* Mg3Zn2Te5 [I-4m2]: HSE06 theoretical VBM–CBM gap 2.60 eV
* TiMo3Si2C6 [P3m1], +1.5% uniaxial strain along [0001]: HSE06 theoretical VBM–CBM gap 0.00 eV
* magnesium metastannate [Amm2, No. 38]: HSE06 theoretical VBM–CBM gap 3.28 eV; vs experimental value: MgSnO3 (phase not stated): optical gap = 3.38 eV (film, direct allowed, spray-deposited from 1:1 Mg:Sn solution, annealed at 500 C, Tauc plot)
* ScRbGeCl6 [P312, No. 149], (10-10) in-plane biaxial strain of -2.25%, no out-of-plane cell relaxation: DSH theoretical VBM–CBM gap 6.21 eV
* ordered Mg0.2Cd0.8S0.4Se0.6 [R3m, No. 160], uniaxially strained by -1.5% along [0001]: r2SCAN theoretical VBM–CBM gap 1.39 eV
* chromium tetraboride [Immm, No. 71], uniaxially strained by -0.8% along [100]: MVS theoretical VBM–CBM gap 0.00 eV
* WAlLaO6 [P312, No. 149]: HISS theoretical VBM–CBM gap 5.34 eV
* W3Ti [P4/nmm, No. 129]: PBEsol theoretical VBM–CBM gap 0.00 eV
* ZrCs2Br5I [I4mm, No. 107], biaxial ε_∥ = -1.6%, (100) plane: HSE06 theoretical VBM–CBM gap 3.30 eV
* CuAgTiZr [P4mm, No. 99]: rev-vdW-DF2 theoretical VBM–CBM gap 0.00 eV
* calcium carbide [P42/mnm, No. 136]: DD-PBE0 theoretical VBM–CBM gap 4.04 eV
* PtBaTe [P-6m2, No. 187]: r2SCAN+rVV10 theoretical VBM–CBM gap 0.00 eV
* ZnRu2V [P4/mmm, No. 123]: M06-SX theoretical VBM–CBM gap 0.00 eV
* Al4Ga2PNAs4 [Cm, No. 8]: LAK theoretical VBM–CBM gap 1.09 eV
* InIrZrMg [F-43m, No. 216], uniaxially strained by -1.5% along [110]: LDA theoretical VBM–CBM gap 0.64 eV
* InSnCrF6 [P3]: PBEsol+DMFT theoretical VBM–CBM gap 2.37 eV
* ordered WSe0.25Te1.75 [Cm, No. 8], uniaxially strained by -1.6% along [001]: rVV10 theoretical VBM–CBM gap 0.77 eV
* Hf2Ge [I4/mcm, No. 140], uniaxially strained by +0.5% along [110]: optB88-vdW theoretical VBM–CBM gap 0.00 eV; vs experimental value: unstrained Hf2Ge (I4/mcm): band gap = 0 eV (metallic, no gap)
* Zn7Mo [Fm-3m, No. 225]: LDA theoretical VBM–CBM gap 0.00 eV
* CdCa4Ba [P4/mmm, No. 123], (001) in-plane biaxial strain of +3%, no out-of-plane cell relaxation: HSE06 theoretical VBM–CBM gap 0.00 eV
* AcRbTe2 [P63/mmc, No. 194], lattice parameters set to CsAcTe2 values: DD-PBE0 theoretical VBM–CBM gap 3.10 eV
* Sr2MnO4 [I4/mmm], -1.2% biaxial strain in the (100) plane: HSE06 (remark: not the ground state) theoretical VBM–CBM gap 1.24 eV
* chalcopyrite magnesium silicon nitride [I-42d, No. 122]: mBJ theoretical VBM–CBM gap 5.16 eV; vs experimental value: MgSiN2 (wurtzite-type superstructure, orthorhombic, Pna21): band gap = 5.6 eV (powder, X-ray absorption and emission spectroscopy)
* ordered SrSi0.5Ge0.5O3 [P21, No. 4]: GW (G0W0@HSE06) theoretical VBM–CBM gap 7.01 eV
* CrMg2SO8 [Amm2, No. 38]: evGW0@r2SCAN theoretical VBM–CBM gap 5.87 eV
* barium orthostannate [P21/m, No. 11], under 4 GPa pressure: DSH theoretical VBM–CBM gap 6.21 eV
* Hf3PtS7Te [R3m]: GW (G0W0@r2SCAN) theoretical VBM–CBM gap 1.19 eV
* Zn2Pb3Se5 [R3m, No. 160]: HSE06 theoretical VBM–CBM gap 1.32 eV
* CaBe2As2 [P-3m1]: HSE06 theoretical VBM–CBM gap 1.30 eV
* Al3BN4 [P-43m, No. 215], under 3 GPa pressure: RS-DDH theoretical VBM–CBM gap 5.17 eV
* Cu3Zn [Fm-3m, No. 225]: HSE06 theoretical VBM–CBM gap 0.00 eV
* ordered Ge0.25Si0.75C [P-4m2, No. 115], uniaxially strained by +1.5% along [001]: HSE06 theoretical VBM–CBM gap 2.16 eV